Simulation summary

Compound	Space group	Case	Functional	Result	experiment
Au	Fm-3m, #225	-	PBE	volume 17.9 Å³/atom	volume 16.96 Å³/atom (diffraction)
HgCdSTe	P3m1, #156	(0001)-plane biaxial strain: +2%	PBEsol	strain normal to the (0001) plane -1.616 %	-
ZrSi2CGe2	Cm, #8	-	PBE	volume 18.3 Å³/atom	-
α-AlNaO2	-	uniaxial [1-100] strain of +0.5%	PBE	volume 9.8 Å³/atom	-